Calculated properties

1. Li6O2ClBr [P4/mmm], -2% biaxial strain in the (001) plane: TPSS directional harmonic mean hole mass ⟨1/mh*⟩⁻¹ 1.162 mₑ
2. ordered Ge0.5Si0.5O2 [P2_1/c]: PBE directional harmonic mean hole mass ⟨1/mh*⟩⁻¹ 1.341 mₑ
3. AuBr [P42/ncm], -2.25% uniaxial strain along [100]: revPBE+D3(BJ) directional harmonic mean hole mass ⟨1/mh*⟩⁻¹ 0.742 mₑ
4. ordered Ge0.125Si0.875 [I-42m]: GFN1-xTB (tight binding) directional harmonic mean hole mass ⟨1/mh*⟩⁻¹ 0.292 mₑ, Hill shear modulus 44.99 GPa, E_VRH 114.0 GPa, C11 126.0 GPa, C12 59.56 GPa
5. ordered Hf0.75Zr0.25O2 [P-42m]: r2SCAN (remark: doubtful: two programs disagree under PBEsol) directional harmonic mean hole mass ⟨1/mh*⟩⁻¹ 1.332 mₑ
6. In2AlN3 [P3m1]: PBEsol directional harmonic mean hole mass ⟨1/mh*⟩⁻¹ 0.143 mₑ, Hill shear modulus 64.15 GPa, E_VRH 168.7 GPa, C11 250.4 GPa, C12 101.4 GPa
7. SbP4TaO10 [Pc]: PBE (remark: doubtful) directional harmonic mean hole mass ⟨1/mh*⟩⁻¹ 1.688 mₑ
8. ordered In0.25Ga0.75N [P3m1]: PBE+D3(BJ) directional harmonic mean hole mass ⟨1/mh*⟩⁻¹ 0.408 mₑ
9. ZrSi3O8 [P-4m2], +1.5% equibiaxial strain in (001): PBEsol directional harmonic mean hole mass ⟨1/mh*⟩⁻¹ 1.872 mₑ, ΔE vs. the undeformed cell 2.507 meV/atom, average of the two in-plane principal stresses (tension taken as positive) 1.423 GPa
10. cuprite copper(I) oxide, (001)-plane biaxial strain: +2.4%, cell clamped out of plane: LDA directional harmonic mean hole mass ⟨1/mh*⟩⁻¹ 0.408 mₑ, ΔE vs. the undeformed cell 11.77 meV/atom, average of the two in-plane principal stresses (tension taken as positive) 6.416 GPa [lab value: unstrained Cu2O (cuprite, Pn-3m): hole mass = 0.58 m_e]
11. elpasolite Rb2NaAlF6 [Fm-3m]: PBE (remark: doubtful) directional harmonic mean hole mass ⟨1/mh*⟩⁻¹ 4.778 mₑ
12. ordered MgS0.875Se0.125 [P3m1]: PBE directional harmonic mean hole mass ⟨1/mh*⟩⁻¹ 0.686 mₑ
13. Rb2LiSbI6 [Fm-3m]: LDA (remark: doubtful) directional harmonic mean hole mass ⟨1/mh*⟩⁻¹ 0.751 mₑ
14. SrCeO3 [P3m1]: PBE directional harmonic mean hole mass ⟨1/mh*⟩⁻¹ 3.067 mₑ, Hill shear modulus 25.72 GPa, E_VRH 71.09 GPa, C11 167.8 GPa, C12 121.8 GPa
15. Li2VNbO6 [R3]: PBE+U directional harmonic mean hole mass ⟨1/mh*⟩⁻¹ 2.345 mₑ
16. ordered MoS1.25Se0.75 [Cm]: GFN1-xTB (tight binding) (remark: doubtful: it relaxed to a cell whose proportions differ from the given one's by over 8%) directional harmonic mean hole mass ⟨1/mh*⟩⁻¹ 1.191 mₑ
17. TaNb2VO10 [P-4], -3.6% equibiaxial strain in (001): PBE directional harmonic mean hole mass ⟨1/mh*⟩⁻¹ 1.865 mₑ
18. HfSiC2 [R3m]: LDA (VWN) (remark: doubtful) directional harmonic mean hole mass ⟨1/mh*⟩⁻¹ 1.183 mₑ
19. TaSbO5 [Amm2]: PBE directional harmonic mean hole mass ⟨1/mh*⟩⁻¹ 2.050 mₑ
20. Ga2AlPAs2 [I-4m2]: PBE directional harmonic mean hole mass ⟨1/mh*⟩⁻¹ 0.157 mₑ, Hill shear modulus 43.38 GPa, E_VRH 107.2 GPa, C11 133.0 GPa, C12 22.42 GPa
21. TiBrCl [Fddd]: PBE (remark: doubtful) directional harmonic mean hole mass ⟨1/mh*⟩⁻¹ 3.061 mₑ
22. BaPbZr2O6 [P4/mmm], ε_[110] = +1.5%, uniaxial: PBE (remark: doubtful) directional harmonic mean hole mass ⟨1/mh*⟩⁻¹ 1.459 mₑ
23. In3Ga2AlP6 [Cm], ε_[100] = +2%, uniaxial: r2SCAN directional harmonic mean hole mass ⟨1/mh*⟩⁻¹ 0.233 mₑ, ΔE vs. the undeformed cell 3.650 meV/atom, uniaxial stress (tension positive) 2.615 GPa
24. wurtzite tin carbide [P6_3mc], (0001)-plane biaxial strain: +1.5%, cell clamped out of plane: PBE directional harmonic mean hole mass ⟨1/mh*⟩⁻¹ 0.168 mₑ, ΔE vs. the undeformed cell 6.802 meV/atom, average of the two in-plane principal stresses (tension taken as positive) 4.445 GPa